When MgZnSe2 [R3m] is calculated with SevenNet-l3i5 (machine-learned potential), the lowest zone-centre optic mode frequency (negative when imaginary) is 47.95 cm-1. When MnCo7 [Cmm2] (+1% uniaxial strain along [100]) is calculated with DFT (PBE), the net magnetization is 1.71 μ_B/atom. When CdZnSe2 [P3m1] is calculated with DFT (PBEsol), the G_VRH is 19.64 GPa, the Hill-averaged Young's modulus is 52.80 GPa, the elastic modulus C11 is 79.30 GPa, the elastic modulus C12 is 42.51 GPa and the elastic modulus C13 is 39.50 GPa. When MnSnCl6 [R3] (+2% biaxial strain in the (0001) plane) is calculated with BLYP, the net magnetization is 0.62 μ_B/atom. When a two-dimensional (2D) nanosheet of PbSb2Te4 is calculated with PET-MAD-S 1.6 (machine-learned potential), the lowest zone-centre optic mode frequency (negative when imaginary) is 29.56 cm-1. We ran DFT (PBE) on Li16Ta2N8O [R-3] (+1.5% biaxial strain in the (0001) plane) and found that its hole eff. mass (directional harmonic avg.) is 2.843 mₑ, its strain energy per atom is 1.848 meV per atom and its half-trace of the in-plane stress tensor (compression negative) is 2.244 GPa. We ran DFT (r2SCAN) on corundum-type Mg4Ta2O9 (-1.2% biaxial strain in the (11-20) plane) and found that its volume is 10.6 Å^3/atom. Experimentally, unstrained Mg4Ta2O9 (P-3c1) has a volume of 10.82 Å³/atom (diffraction). We ran DFT (r2SCAN) on Sr2ZrRuO6 [I4/m] (+3.6% biaxial strain in the (001) plane) and found that its length of lattice vector a is 5.871 Å, its c lattice constant is 7.953 Å, its density is 5.616 g/cc, its mean nearest-neighbour (NN) spacing is 2.150 Å, its minimum first-shell coordination distance d_min of O is 1.935 Å and its distance from oxygen to the furthest atom in its first coordination sphere is 2.123 Å. We ran DFT (PBEsol) on orthorhombic tridymite (silica) [C2221] (remark: without LO-TO splitting) and found that its maximum zone-center phonon frequency (no LO-TO splitting) is 1239 cm-1. As measured, SiO2 (P42/mnm) has a highest zone-centre phonon of 966.2 cm⁻¹ (Raman). We ran TASK on Ge3C5 [Cm] (remark: doubtful) and found that its hole eff. mass (directional harmonic avg.) is 0.355 mₑ. We ran PET-OMat-S (machine-learned potential) on Ag6InSn [P4/mmm] and found that its enthalpy of formation is -0.02 eV/atom. We ran DFT (PBEsol) on MgZnSnO4 [Imma] (at 6 GPa) and found that its effective mass of electrons is 0.29 mₑ. When CoNi2Cu2 [R3m] is calculated with EAM (force field), the volume is 11.3 Å^3/atom. We ran DFT (r2SCAN) on HgF2 [Fm-3m] and found that its lowest zone-centre optic mode frequency (negative when imaginary) is 191.6 cm-1, its one-third of the trace of the high-frequency dielectric tensor is 3.398, its orientationally averaged refractive index in the long-wavelength limit is 1.843 and its n_e − n_o is 0.000. We ran DFT (r2SCAN) on hexagonal tungsten trioxide [P6/mmm] and found that its bulk modulus K is 195 GPa. In the lab, WO3 (P21/c) shows a bulk modulus of 27 GPa. When AlBiFe2O6 [R3] (-0.75% uniaxial strain along [0001]) is calculated with DFT (PBEsol), the mean ε_trans is 0.194 %. We ran Tersoff (force field) on 4H-germanium [P63/mmc] (-1.2% biaxial strain in the (0001) plane) (remark: without LO-TO splitting) and found that its maximum zone-center phonon frequency (no LO-TO splitting) is 341 cm-1. In experiments on unstrained Ge (diamond, Fd-3m), the highest zone-centre phonon is 300.7 cm⁻¹ (single crystal, 298 K, Raman scattering). When WMoTe4 [P-3m1] (+1% uniaxial strain along [0001]) is calculated with HSE06@PBE, the calculated band gap is 1.13 eV. We ran PET-MAD-S 1.6+D3(BJ) (machine-learned potential) on ScInN2 [R-3m] (at 2 GPa) and found that its volume is 11.7 Å^3/atom. When CrSi2 [P6422] (-2.4% uniaxial strain along [0001]) is calculated with hybrid DFT (HSE06), the calculated band gap is 1.38 eV. Measurements on unstrained CrSi2 (P6222) find a band gap of 0.3 eV (approximate). We ran PET-OMat-S+D3(BJ) (machine-learned potential) on indium sulfide [R-3m] (-1.5% biaxial strain in the (0001) plane) and found that its strain energy per atom is 4.449 meV per atom and its half-trace of the in-plane stress tensor (compression negative) is -2.177 GPa. When Hf3Ta2NbC6 [C2/m] (+1% biaxial strain in the (001) plane) is calculated with DFT (PBE), the distance from hafnium to the furthest atom in its first coordination sphere is 2.321 Å and the ε_zz (z normal to the (001) plane) is -0.611 %. When LaCu2In [Fm-3m] (-4.5% uniaxial strain along [111]) is calculated with WC, the lowest zone-centre optic mode frequency (negative when imaginary) is 84.07 cm-1. When MgCo4O5 [R3m] is calculated with rigid-ion Morse (force field), the volume is 12.0 Å^3/atom. We ran DFT (PBEsol) on SnSiO4 [P2] (+1.6% biaxial strain in the (100) plane) and found that its volume is 14.3 Å^3/atom. When zinc-blende GaAs [F-43m] is calculated with DFT (LDA), the calculated lowest direct bandgap is 0.428 eV. Experiment gives GaAs (F-43m) a band gap of 1.42 eV (zincblende, 300 K, spectroscopic ellipsometry). When FeS [P-62c] is calculated with rev-vdW-DF2, the enthalpy of formation is -0.45 eV/atom. As measured, FeS (Fe-rich pyrrhotite) has a formation enthalpy of -23.9 kcal/mol. When Li2Al [Cmcm] is calculated with DFT (r2SCAN), the DOS within ~0.2 eV of E_F is 0.237 states/eV per atom. When iron selenide [Cmme] is calculated with DFT (r2SCAN), the DOS within ~0.4 eV of E_F is 0.378 states/eV per atom and the highest spin magnetic moment among all atomic sites is 2.675 μ_B. When ZnHgSeTe [R3m] is calculated with SevenNet-0 (machine-learned potential), the elastic modulus C44 is 11.59 GPa. We ran DFT (r2SCAN) on NbTa2C3 [P-3m1] and found that its volume is 11.2 Å^3/atom. When Ga2PAs [P3m1] is calculated with DFT (PBE) (remark: without LO-TO splitting), the maximum zone-center phonon frequency (no LO-TO splitting) is 344 cm-1.